r2SCAN+D3(BJ) run on ordered Ta₀.₅Nb₀.₅PO₅ in Amm2 finished: lowest optical phonon at the zone centre (negative if imaginary) = 22.32 cm⁻¹, mean electronic relative permittivity = 3.505, long-wavelength refractive index (mean over directions) = 1.872
EAM (force field) run on TiPd7 in I4/mmm, +2.4% biaxial strain in the (100) plane (remark: without LO-TO splitting) finished: top optical phonon = 250 cm-1
DFT-HSE06 run on stannite-type Cu₂CdSiTe₄, +1.5% biaxial strain in the (001) plane, other dimensions held finished: calculated smallest direct gap = 1.179 eV, energy relative to the unstrained cell = 4.270 meV/atom, mean in-plane stress, positive in tension = 1.563 GPa
WC run on ordered Mg₀.₅Cd₀.₅PtIn in P-4m2 finished: density of states within about 0.2 eV of the Fermi level = 0.415 states/eV per atom
PET-OMAD-S (machine-learned potential) run on MgTiAg₄ in Cmmm finished: volume = 16.7 Å³/atom
PET-OMat-S (machine-learned potential) run on Mg3BN3 in P63/mmc, at 4 GPa finished: volume = 12.2 Å³/atom; vs expt.: Mg3BN3 (P63/mmc) at ambient pressure: volume = 12.46 Å³/atom (diffraction)
r2SCAN+D3(BJ) run on Y₃Pt₂Ga in P4/mmm finished: volume = 21.4 Å³/atom
PET-OMat-S (machine-learned potential) run on AlSc3GaN5 in R3m (remark: without LO-TO splitting) finished: top optical phonon = 681 cm-1
DFT (LDA) run on Au₄Li in I4/mmm, on the lattice of Au4Cu finished: density of states within about 0.2 eV of the Fermi level = 0.314 states/eV per atom
DFT-HSE06 run on Pr₂CuNi₃B₄ in C222 finished: density of states within about 0.2 eV of the Fermi level = 0.402 states/eV per atom, spin polarisation near the Fermi level = 23.65 %, largest spin moment on one atom = 2.058 μB
SCAN0 run on GeBr2 in P-3m1 finished: calculated band gap = 3.72 eV
r2SCAN+SOC run on LuCoC₂ in Amm2, +0.75% shear strain between [001] and [010] finished: density of states within about 0.2 eV of the Fermi level = 0.359 states/eV per atom, energy relative to the unstrained cell = 0.297 meV/atom, shear stress = 1.133 GPa
DFT-r2SCAN run on NbRu₃Si₂ in P4/mmm finished: volume = 13.4 Å³/atom
DFT-r2SCAN run on Ti₂AgAl₃ in Cmmm finished: energy of formation = -0.36 eV/atom
GFN1-xTB (tight binding) run on Ga₄Al₂P₅Sb in P3m1 finished: bulk modulus = 70 GPa
DFT (LDA) run on Hf₂CN₄ in P-3m1 (remark: without LO-TO splitting) finished: top optical phonon = 2126 cm-1
DFT-r2SCAN run on chromium tetraboride in Immm, -0.8% biaxial strain in the (001) plane finished: volume = 7.3 Å³/atom; vs expt.: unstrained CrB4 (Immm): volume = 7.48 Å³/atom (293 K, diffraction)
MACE-MPA-0 (machine-learned potential) run on La₃Y₃Au₄Zn₂ in I4/mmm finished: shear modulus (Hill average) = 19.99 GPa, Young's modulus (Hill average) = 54.30 GPa, highest zone-centre vibration of the computed cell = 119.8 cm⁻¹, energy of mixing from Y3Au2Zn and La3Au2Zn in the P4/mmm structure = 22.73 meV/atom, Poisson's ratio (Hill average) = 0.358, longitudinal speed of sound in a polycrystal = 3.208 km/s
DFT-PBEsol run on Sc₂S₂Te in P-3m1 (remark: without LO-TO splitting) finished: top optical phonon = 316 cm-1
PET-MAD-S 1.6 (machine-learned potential) run on TiZr2N in Immm, on the lattice of HfZr2N (remark: without LO-TO splitting) finished: top optical phonon = 551 cm-1
DFT (LDA) run on δ-Pd2Al3 in P-3m1 finished: volume = 15.4 Å³/atom
PET-OMat-S (machine-learned potential) run on Ta2Mn2Ir3Rh in Fmmm finished: energy of formation = -0.51 eV/atom
AK13 run on ordered SrS₀.₂Se₀.₈ in I4/mmm finished: calculated band gap = 3.94 eV
PBEsol+DMFT run on CoNiW₂Sb₄ in P-3m1 finished: calculated band gap = 0.00 eV